Calculated properties

We ran r2SCAN meta-GGA on Ba₂SrSb₂ in P-3m1, no. 164 and found that its volume is 43.1 Å3/atom.
We ran DFT (PBEsol) on URh₂Ge₂ in I4/mmm, no. 139 and found that its volume is 16.8 Å3/atom.
When Co₁₀CuNi in Cm, no. 8 is calculated with PET-OMat-S (machine-learned potential), the volume is 10.9 Å3/atom.
We ran DFT (PBEsol) on MnB in I41/amd and found that its volume is 8.0 Å3/atom. Experiment gives MnB (Pnma) a volume of 8.58 Å³/atom (diffraction).
When Sr₂VInAl₂S₈ in P-42m, no. 111 is calculated with DFT (PBEsol), the volume is 23.8 Å3/atom.
We ran PET-MAD-S 1.6 (machine-learned potential) on Ba₂CaCu₂Tl₂O₈ in I4/mmm, no. 139 (at a pressure of 4 GPa) and found that its volume is 14.2 Å3/atom. Measurements on Ba2CaCu2Tl2O8 (I4/mmm) at ambient pressure find a volume of 14.52 Å³/atom (diffraction).
We ran SevenNet-l3i5 (machine-learned potential) on MnIn2Al6 in P-62c and found that its volume is 18.6 Å3/atom.
When Y₃Pt₂Ni₃ in P-62m, no. 189 is calculated with r2SCAN meta-GGA, the volume is 18.4 Å3/atom.
When ordered Ga₀.₈Al₀.₂P₀.₄As₀.₆ in Imm2, no. 44 (+1.2% equibiaxial strain in (010)) is calculated with r2SCAN meta-GGA, the volume is 22.1 Å3/atom.
We ran MACE-MPA-0 (machine-learned potential) on CdInGaGeN4 in I-4 and found that its volume is 13.6 Å3/atom.
We ran HSE06 hybrid DFT on Mg₃YTe₄ in Cmmm, no. 65 and found that its volume is 27.4 Å3/atom.
We ran DFT-LDA on TaCo4Al3 in P4/mmm and found that its volume is 11.5 Å3/atom.
When YPd₂Bi in P4/mmm, no. 123 (ordered, space group P4/mmm, 33% unlike pairs) is calculated with SevenNet-0 (machine-learned potential), the volume is 21.6 Å3/atom.
We ran PET-OMAD-S (machine-learned potential) on HfZr₂Ru₄Ge₂Si₂ in Immm, no. 71 and found that its volume is 15.7 Å3/atom.
We ran r2SCAN meta-GGA on TaRh3 in P63/mmc and found that its volume is 14.4 Å3/atom. In the lab, TaRh3 (Pm-3m) shows a volume of 14.38 Å³/atom (diffraction).
When Al₃MoRu₂ in P4/mmm, no. 123 is calculated with r2SCAN meta-GGA, the volume is 13.9 Å3/atom.